Computed values

Calculations on monoclinic indium vanadate (C2/m) with DFT (r2SCAN) yield a magnetization M of 0.00 Bohr magnetons per atom.
With r²SCAN+rVV10, we obtain for Li$_2$SrBi$_2$ (P4/nmm) an average volume per atom of 26.6 Å³/atom.
With HSE06, with r²SCAN's spin-orbit correction, we obtain for RbNbCl$_6$ (C2/c) a calculated band gap energy E$_g$ of the photodiode material of 3.30 eV.
Calculations on Zr3SiC (Cmcm) with r²SCAN, for the best-conducting or the mean polarisation (remark: above a zero of ε1 at 1.30 eV that is too damped to count) yield a first plasmon energy E$_p$ (best-conducting or mean polarisation) of 17.85 eV.
With derived from AMSET without the carriers' screening of phonons (r²SCAN's bands fitted to HSE06's, with spin-orbit coupling), and from the phonons' Boltzmann equation (r²SCAN), we obtain for chalcopyrite CdSnP2 (I-42d) a peak p-type ZT at 900 K with the lattice thermal conductivity scaled from 300 K of 0.669.
Calculations on Sc2(SeO3)2(SeO4) (P21/c) with r²SCANh yield a ΔE$_f$ of -1.85 eV/atom.
Calculations on zincblende magnesium sulfide with r²SCAN+rVV10 (remark: without LO-TO splitting) yield a highest optical phonon frequency at Γ of 340 cm-1. In the lab, MgS (Fm-3m) shows a highest zone-centre phonon of 240 cm⁻¹ (infrared spectroscopy).
Calculations on La$_3$ScO (Pm$\bar{3}$m) with r²SCAN+rVV10 yield a ΔE$_f$ of -1.25 eV/atom.
With HSE06+D3, we obtain for CNI (R3m) a frequency of the highest optical mode at Γ calculated with the HSE06 hybrid functional, neglecting LO–TO splitting of 2273 cm-1. In the lab, it shows a highest zone-centre phonon of 2172 cm⁻¹ (78 K, Raman).
Calculations on SnGeO$_4$ (I$\bar{4}$) with DFT (r2SCAN) yield a magnetization M of 0.00 Bohr magnetons per atom.
With DFT (r2SCAN), we obtain for La2CoGaO6 (R-3) a ΔE$_f$ of -2.77 eV/atom.
With derived from AMSET without the carriers' screening of phonons (r²SCAN's bands fitted to HSE06's, with spin-orbit coupling), and from the phonons' Boltzmann equation (r²SCAN+rVV10), we obtain for ZnInAsTe (R3m) a peak p-type ZT at 600 K with the lattice thermal conductivity scaled from 300 K of 0.191.
With DFT (r2SCAN), we obtain for Ti$_6$O$_2$N (P$\bar{3}$1m) a ΔE$_f$ of -1.79 eV/atom.
With r²SCAN, from the optical spectrum, we obtain for Ho$_3$SnN (Pm$\bar{3}$m) a plasma frequency ω$_p$ of the free electrons of 4.39 eV.
Calculations on Fe$_2$Pd$_5$ (C2/c) with Meep, on r²SCAN yield a dense-line contrast of the mask of 93.8 % and a mask-induced best-focus difference between two pitches of 14.0 nm.
Calculations on CdSc$_2$O$_2$ (I4/mmm) with DFT (r2SCAN) yield a calculated electronic band gap of 0.00 eV.
Calculations on the hexagonal indium nitride(10$\bar{1}$0) surface with DFT (r2SCAN) yield a surface energy per unit area of 1.45 J/m².
With DFT (r2SCAN), we obtain for the Nb$_7$Mo$_2$(301) surface (Immm) a surface energy per unit area of 2.40 J/m².
Calculations on scheelite-type barium tungstate (I4$_1$/a) with r²SCAN0 (remark: without LO-TO splitting) yield a highest optical phonon frequency at Γ of 979 cm-1. Measurements on BaWO4 (I41/a) find a highest zone-centre phonon of 926 cm⁻¹ (scheelite, single crystal, 300 K, Raman scattering).
With DD-r²SCANH with spin-orbit coupling, we obtain for Mg$_4$Sb$_2$O$_9$ (P$\bar{3}$c1) a calculated electronic band gap of 6.45 eV.
Calculations on AgMg$_2$InSe$_4$ (Pmn2$_1$) with DFT (r2SCAN) yield a calculated direct gap E$_g$^dir of 1.74 eV.
Calculations on Ti4NiC2 (Cmcm) with DFT (r2SCAN) yield an average volume per atom of 12.4 Å³/atom.
With r²SCAN+rVV10, we obtain for Ta$_6$Fe$_7$ (R$\bar{3}$m) a hyperbolic bandwidth of 0.00 eV, a C* value in CIELAB colour space of 4, a L* colour parameter of 83, a redness (a*) of -2, a b* of 3 and a lowest principal plasma energy of 1.38 eV.
With Boltzmann equation in r²SCAN, we obtain for Zr3TiO8 (P-43m) a wave-like tunneling fraction of the lattice thermal conductivity at 300 K from the Boltzmann transport equation with r2SCAN of 15.17 %, a ratio of maximum to minimum directional lattice thermal conductivity at 300 K from the Boltzmann transport equation with the r2SCAN functional of 1.00, a minimum principal component of κ$_{ph}$(300 K) from the BTE at the r²SCAN level of 4.95 W/mK, a mean fractional phonon linewidth at T = 300 K from r²SCAN Boltzmann transport calculations of 3.32 %, a Tr(κ$_L$)/3 at 300 K from DFT (r2SCAN) and the Boltzmann transport equation of 4.95 W/mK and a r²SCAN κ$_l$,avg at T = 300 K and grain size d = 20 nm of 3.27 W/mK.
Calculations on Li$_3$Ag (Pmmn) with G₀W₀@r²SCAN yield a G0W0 electron lifetime at 2 eV of 3.5 fs, a hot-electron inelastic mean free path at 2 eV calculated with G0W0 of 3.0 nm, a hot-electron inelastic mean free path at 5 eV calculated with G0W0 of 0.9 nm, a G0W0 hole lifetime at 2 eV of 2.8 fs and a hole λ$_{inel}$ (2 eV, G₀W₀) of 1.4 nm.
With DFT (r2SCAN), we obtain for karrooite (magnesium dititanate) a max. principal κ$_L$ (300 K, BTE, r2SCAN) of 10.89 W/mK.
Calculations on YHf$_2$N$_3$ (P$\bar{3}$m1) with DFT (r2SCAN) yield a ΔE$_f$ of -1.97 eV/atom.
Calculations on MnP-type NiSi (Pnma) with DFT-PBEsol yield a bulk modulus K of 185 GPa. Experiment gives it a bulk modulus of 165 GPa (powder, 300 K, synchrotron X-ray diffraction in a diamond anvil cell).
With r²SCAN+rVV10, we obtain for Ba$_4$Ge$_2$Te$_5$Se$_3$ (P1) a magnetization M of 0.00 Bohr magnetons per atom.
Calculations on Sn2SiTe6 (C2/c) with r²SCAN+rVV10 yield a ΔE$_f$ of -0.07 eV/atom.
With r²SCAN+U, we obtain for V4O7 (P-1) (remark: without LO-TO splitting) a highest optical phonon frequency at Γ of 717 cm-1.
With DFT (r2SCAN), we obtain for half-Heusler MgPdSb a λ⟨ω²⟩ (r2SCAN) of 97 meV², a logarithmic moment ω$_{log}$ of the Eliashberg spectral function at the r2SCAN level of 13.4 meV and a thermodynamic critical magnetic field at 0 K of 0 mT.